{"formula": "V2MoSi", "sg": "Ama2", "case": "(110) surface, 3.8 Å film", "xc": "PBEsol", "density of states within about 0.2 eV of the Fermi energy [states/eV per atom]": 1.074}
{"formula": "Al8GaScN10", "sg": "C2/m", "xc": "PET-OMat-S (machine-learned potential)", "modulus of rigidity (Hill average) [GPa]": 174.8, "E_VRH [GPa]": 423.1, "Γ-point frequency of the computational cell's topmost phonon branch [cm-1]": 773.0, "enthalpy of mixing ΔH_mix from the Immm end members GaAl4N5 and ScAl4N5 [meV atom⁻¹]": -5.841, "ν_H": 0.210, "polycrystalline P-wave velocity [km/s]": 10.41}
{"formula": "chalcopyrite MgSiP2", "sg": "I-42d", "case": "Sb-on-Mg substitution, 1 in 16", "xc": "r²SCAN", "remark": "doubtful: the moment doesn't fit the electron count, so bands are partly filled on this k-mesh", "calculated widest DOS gap near the Fermi level E_F [eV]": 0.528, "calculated HOMO-LUMO gap [eV]": 0.000, "lab value": "undoped MgSiP2 (chalcopyrite, I-42d): band gap 2.34 eV (UV-vis-NIR transmittance)"}
{"formula": "O3-TiNaS2", "sg": "R-3m", "case": "neutral interstitial H atom, 28-atom cell", "xc": "AM05", "density of states within about 0.4 eV of the Fermi energy [states/eV per atom]": 0.532}
{"formula": "Bi2SnCd (110) surface", "sg": "I-42d", "case": "4.7 Å film", "xc": "PBEsol", "IP [eV]": 4.6}
{"formula": "BaIn2Ga", "sg": "Amm2", "xc": "PET-OMAD-S (machine-learned potential)", "remark": "doubtful: the cell is unstable against strain in DFT", "compression modulus [GPa]": 38}
{"formula": "hexagonal Ga2S3", "xc": "DD-r²SCANH", "calculated widest DOS gap near the Fermi level E_F [eV]": 3.479, "calculated HOMO-LUMO gap [eV]": 3.479, "lab value": "Ga2S3 (Cc): band gap 3.2 eV"}
{"formula": "WTi", "sg": "R3", "case": "Nb-on-Ti substitution (12-fold site), 1 in 16", "xc": "PBEsol", "substitution energy E_sub [eV]": 0.4}
{"formula": "PbTe2", "sg": "I4/mcm", "case": "(100) surface, 10.3 Å film", "xc": "PBEsol", "density of states within about 0.2 eV of the Fermi energy [states/eV per atom]": 0.147}
{"formula": "Bi2CaO4", "sg": "R-3m", "case": "isolated sheet, 2 layers", "xc": "r²SCAN+rVV10", "IP [eV]": 4.7}
{"formula": "PdAl", "sg": "P213", "case": "Pt substituting for Pd, 1 in 16", "xc": "PBEsol", "density of states within about 0.4 eV of the Fermi energy [states/eV per atom]": 0.270}
{"formula": "Al8NiY2", "sg": "P4/mmm", "case": "neutral Al antisite on the Y site, 33-atom cell", "xc": "HSE06", "density of states within about 0.4 eV of the Fermi energy [states/eV per atom]": 0.280}
{"formula": "GaTiHfC", "sg": "P-3m1", "case": "Si-on-C substitution (next to 6 Ti), 1 in 8", "xc": "PBEsol", "substitution energy E_sub [eV]": 2.6}
{"formula": "TlYGeBr6", "sg": "P312", "xc": "r²SCAN", "calculated widest DOS gap near the Fermi level E_F [eV]": 3.529, "calculated HOMO-LUMO gap [eV]": 3.529}
{"formula": "MoSSe", "sg": "R3m", "case": "isolated sheet, 2 layers", "xc": "rVV10", "remark": "doubtful", "IP [eV]": 4.7}
{"formula": "Heusler AlVMn2", "xc": "PBEsol", "remark": "doubtful", "a [angstrom]": 5.759, "density [g/cm³]": 6.532, "avg. NN distance r_NN [angstrom]": 2.494, "mean interatomic distance between vanadium and its 8 nearest neighbouring atoms [angstrom]": 2.494, "lab value": "a = 5.897 Å"}